DFT results

MnCrO4 (P21/c); PBE+U; net moment 0.8 μB/atom; vs lab value: Mn0.5Cr0.5O2 (alloy, orthorhombically distorted rutile, CaCl2 type, Pnnm): saturation moment per atom 0.107 μB
ScNbFeB2 (Cmmm); DFT (r2SCAN); net moment 0.0 μB/atom
SnH<sub>4</sub> (I-43m); rev-vdW-DF2; density 2.37 g/cm³; energy above competing phases 279 meV/atom
MgMn<sub>4</sub>Ni<sub>4</sub>Pt (R-3m); DFT (r2SCAN); density 8.46 g/cm³; energy above competing phases 80 meV/atom; cohesive energy 4.23 eV/atom; states at Fermi level 0.44 per eV per atom
PtCuAl (P2/m); DFT (r2SCAN); volume 13 Å³/atom
Ba<sub>3</sub>BiO<sub>3</sub>Br<sub>3</sub> (R3m); HSEsol; volume 28 Å³/atom
jadeite (NaAlSi<sub>2</sub>O<sub>6</sub>) (C2/c); hybrid DFT (HSE06); computed least direct gap 7.43 eV
Co<sub>2</sub>(PO<sub>4</sub>)F (C2/c); r²SCAN+U+rVV10; energy of formation -2.0 eV/atom
K<sub>3</sub>Sn<sub>5</sub>Cl<sub>3</sub>F<sub>10</sub> (Cmcm); r²SCAN+rVV10; energy of formation -2.4 eV/atom
WMoB<sub>2</sub> (Amm2), (111) surface plane; DFT (r2SCAN); surface energy 2.5 J/m2
Li<sub>7</sub>N<sub>2</sub>Cl (R-3m); hybrid DFT (HSE06); energy of formation -0.7 eV/atom
Bi2S3 (C2/c); r²SCAN+rVV10; energy of formation -0.4 eV/atom; vs lab value: Bi2S3 (Pnma): formation enthalpy -143.1 kJ/mol (298 K, tabulated standard enthalpy of formation)